First-principles data

The (100) surface of Sm4O4Se3 in Amm2 was studied in band alignment in G0W0 (on r²SCAN's bands) (remark: a learned potential puts a cut that couldn't be used 0.13 J/m² lower; 4f levels left out), where its ionization energy (G0W0) equals 5.76 eV, its electron affinity χ at the G_0W_0 level equals 3.29 eV, its G₀W₀ hole barrier Φh from Si at the lowest-energy surface equals -0.18 eV, its minimum band offset relative to Si (G0W0) equals -0.18 eV and its G0W0 electron injection barrier from Si at the most stable facet equals 1.32 eV.
Within G₀W₀@r²SCAN, with the vacuum from r²SCAN, the (10-11) surface of Ba3Ta2O8 in R-3m (remark: about 1.9 eV more on a face of like energy) is found to have an electron affinity χ at the G_0W_0 level of -0.39 eV and an ionisation potential of the most stable crystal face from one-shot GW of 6.34 eV.
YIn2Te4 in R-3m was studied in r²SCAN+rVV10, where its area-normalized exfoliation energy equals 20.2 meV/Å² and its exfoliation energy excluding the vdW contribution equals 7.63 meV/Å².
Within r2SCAN meta-GGA, the (010) surface of Al2S3 in Cc is found to have a surface formation energy of 0.6 J/m2.
Within r2SCAN meta-GGA, a V_O⁰ center in Cu3NbO4 in Pnma (O-rich) is found to have a formation energy of 4.0 eV.
The (0001) surface of Hf5Si3 in P6_3/mcm was studied in r²SCAN+rVV10, where its work function Φ equals 3.5 eV.
Measurements on Cs2CoSiO4 (Cmc21) find a volume of 18.46 Å³/atom (diffraction). Within r²SCAN+U, Cs2CoSiO4 in Cmc2_1 is found to have a V/N of 19 Å3/atom.
MoCrC in P2_1/c was studied in r2SCAN meta-GGA, where its largest local moment equals 1.87 μ_B, its saturation magnetic polarisation Js equals 0.00 T, its absolute spin polarisation at the Fermi level equals 0.00 % and its energy of the lowest non-ferromagnetic order relative to the ferromagnetic state equals -89 meV per magnetic atom.
Within r2SCAN meta-GGA, Zr2CN in R-3m is found to have an elongation of the Wulff shape of 1, a particle flatness (Wulff model) of 1, an area fraction of the dominant facet family in the Wulff shape of 100 %, a Wulff-averaged surface energy of 1.597 J/m2, a formation energy of a 5 nm nanoparticle of -1.339 eV/atom and a sphericity of the equilibrium crystal shape of 0.81.
KNa2BN2 in I4/mmm was studied in r²SCAN+rVV10, where its volumetric mass density equals 2.29 g cm⁻³, its E_hull (compound itself excluded from the hull) equals -37 meV per atom and its cohesive energy equals 3.86 eV/atom.
The (111) surface of Co7PtSi16 in Fm-3m (no spin) was studied in r2SCAN meta-GGA, where its surface formation energy equals 1.5 J/m2.
NdB in R-3m was studied in r²SCAN+D4, where its E_form equals -0.3 eV/atom.
Within r2SCAN meta-GGA, Ni4Ir in I4/m is found to have a total magnetic moment per atom of 0.8 μ_B/atom.
Within r²SCAN, from the Fermi surface, HfCuSi2 in P4/nmm is found to have an average unscreened plasma frequency of 4.44 eV.
The (111) surface of Ca7NbSi2N9 in P21/m was studied in r2SCAN meta-GGA, where its surface formation energy equals 1.1 J/m2.
The (001) surface of RuB4 in Pmmn was studied in r2SCAN meta-GGA, where its surface formation energy equals 2.4 J/m2.
La2PbTe in R-3m was studied in r²SCAN+rVV10, where its total magnetic moment per atom equals 0.0 μ_B/atom.
GeSi7 in I2_13 was studied in r2SCAN meta-GGA, where its E_form equals 0.0 eV/atom.
Within r²SCAN, against HSE06's band edges, a Na_i center in Al7BN8 in Cm is found to have a donor transition level below the conduction band minimum of 1.68 eV and a distance of the deepest charge transition level from the closer band edge of 1.68 eV.
Within r²SCAN+rVV10, Y3GaC3 in Pmma is found to have an E_form of -0.6 eV/atom.
Within r2SCAN meta-GGA, the (110) surface of V6AuAl in Pm-3 is found to have a surface formation energy of 2.5 J/m2.
Sb2SiS4 in R-3m was studied in HSE06+D3, where its V/N equals 21 Å3/atom.
Within r2SCAN meta-GGA, G-phase Zr6Ni7Al16 is found to have a volumetric mass density of 5.32 g cm⁻³, an E_hull (compound itself excluded from the hull) of -29 meV per atom, a cohesive energy of 4.96 eV/atom and a total density of states (TDOS) at EF of 0.43 per eV per atom.
PbS3 in P2_1/m was studied in r2SCAN meta-GGA, where its G-modulus equals 8 GPa and its Young's modulus E equals 20 GPa.
Within RPBE, the (100) surface of TiNb5C4 in C2/m is found to have a RPBE adsorption energy of H of -0.94 eV, an OH adsorption energy (RPBE) of -1.68 eV and a ΔE_H* − ΔE_OH* from RPBE of 0.74 eV.
NiGe(BO3)2 in R-3 was studied in r2SCAN meta-GGA (remark: the magnetic order is undecided), where its largest local moment equals 1.70 μ_B, its saturation magnetic polarisation Js equals 0.27 T and its energy of the lowest non-ferromagnetic order relative to the ferromagnetic state equals 0.0 meV per magnetic atom.
Within r2SCAN meta-GGA, the (10-1) surface of Ti5WC6 in C2/m is found to have a surface formation energy of 1.6 J/m2.
Nb5Te2 in I4/mmm was studied in r²SCAN+rVV10, where its V/N equals 21 Å3/atom.
Within r²SCAN+D4, Zr3TaSe8 in R-3m is found to have a G-modulus of 18 GPa and a Young's modulus E of 46 GPa.
Mg15Hf48BiN16 in Fmm2 was studied in r2SCAN meta-GGA, where its total magnetic moment per atom equals 0.0 μ_B/atom.
Within r2SCAN meta-GGA, In2Te in Fmmm is found to have a V/N of 30 Å3/atom.
The (101) surface of Hg3TeSe2 in Cc was studied in r2SCAN meta-GGA, where its surface formation energy equals 0.2 J/m2.